Calculated properties

Crystal, Space group, Method, Remark, Result, experiment
Cu6GeNbS8, P63mc, r2SCAN, "metallic, and in good metals electrons carry most of the heat", "bulk-to-shear modulus ratio 2.66; longitudinal wave speed cL 4.72 km s⁻¹; sound velocity vT (shear mode) 2.36 km s⁻¹; average sound speed v_avg 2.65 km s⁻¹; ΘD 296 K; κL,min 0.74 W/mK", -
Sc2CBi, "P63/mmc, no. 194", r2SCAN, -, minimum Sc–C interatomic distance 2.32 angstrom; minimum Sc–Bi interatomic distance 3.17 angstrom, -
Nd4MnOSe6, "P63mc, no. 186", r2SCAN, -, volume per atom 24 Å³/atom, volume 22.90 Å³/atom (diffraction)
La2TaVN5, "P21, no. 4", r2SCAN, -, ⟨q_Bader⟩(La) 1.90 e; ⟨q_Bader⟩(Ta) 2.38 e; ⟨q_Bader⟩(V) 1.84 e; ⟨q_Bader⟩(N) -1.60 e, -